First-principles data

PW91 predicts that In2AlP2Sb in I-4m2 has a shear modulus (Hill average) of 28.64 GPa, a Young's modulus (Hill average) of 73.51 GPa, an elastic constant C11 of 104.5 GPa, an elastic constant C12 of 24.69 GPa and an elastic constant C13 of 42.96 GPa.
PET-MAD-S 1.6 (machine-learned potential) gives TiNbGe2Si2 in F222 a shear modulus (Hill average) of 106.8 GPa and a Young's modulus (Hill average) of 254.9 GPa.
SevenNet-0 (machine-learned potential) gives half-Heusler MgCuBi a shear modulus (Hill average) of 16.14 GPa, a Young's modulus (Hill average) of 44.34 GPa, an elastic constant C11 of 77.07 GPa, an elastic constant C12 of 48.83 GPa, an elastic constant C44 of 17.66 GPa and a Poisson's ratio (Hill average) of 0.373.
PET-OMat-S (machine-learned potential) gives Nd2Zn3Tl3 in Pmmm a shear modulus (Hill average) of 21.73 GPa, a Young's modulus (Hill average) of 56.92 GPa, a Poisson's ratio (Hill average) of 0.310, a longitudinal speed of sound in a polycrystal of 2.916 km/s, a transverse speed of sound in a polycrystal of 1.531 km/s and an elastic Debye temperature of 175.3 K.
GFN1-xTB (tight binding) gives WZ indium monophosphide a shear modulus (Hill average) of 25.04 GPa, a Young's modulus (Hill average) of 66.88 GPa, an elastic constant C11 of 102.2 GPa, an elastic constant C12 of 53.12 GPa, an elastic constant C13 of 43.17 GPa and an elastic constant C33 of 126.6 GPa. Experimentally, InP (F-43m) has a Young's modulus of 89 GPa. Experimentally, InP (zincblende, F-43m) has a shear modulus of 36.5 GPa (isotropic polycrystal average).
PET-OMat-S (machine-learned potential) gives spinel cadmium aluminum selenide (on the lattice of CdCr2Se4) a shear modulus (Hill average) of 27.04 GPa, a Young's modulus (Hill average) of 71.95 GPa, an elastic constant C11 of 87.52 GPa, an elastic constant C12 of 62.36 GPa, an elastic constant C44 of 44.85 GPa and a Poisson's ratio (Hill average) of 0.331.
PBEsol+D3(BJ) predicts that zinc-blende GaSb in F-43m has a shear modulus (Hill average) of 32.59 GPa, a Young's modulus (Hill average) of 82.08 GPa, an elastic constant C11 of 86.81 GPa, an elastic constant C12 of 41.93 GPa and an elastic constant C44 of 41.85 GPa. Measurements on GaSb (F-43m) find a shear modulus of 34.2 GPa (isotropic average of measured elastic constants), a Young's modulus of 85 GPa (polycrystal, 298 K), a C11 of 88.42 GPa (zincblende, 298 K), a C12 of 40.33 GPa (cubic, single crystal, 298 K) and a C44 of 43.22 GPa (single crystal, 300 K).
MACE-MPA-0 (machine-learned potential) gives La2CoNiTe6 in R-3 a shear modulus (Hill average) of 18.39 GPa, a Young's modulus (Hill average) of 50.26 GPa, an elastic constant C11 of 100.9 GPa, an elastic constant C12 of 60.43 GPa, an elastic constant C13 of 46.18 GPa and an elastic constant C33 of 72.27 GPa.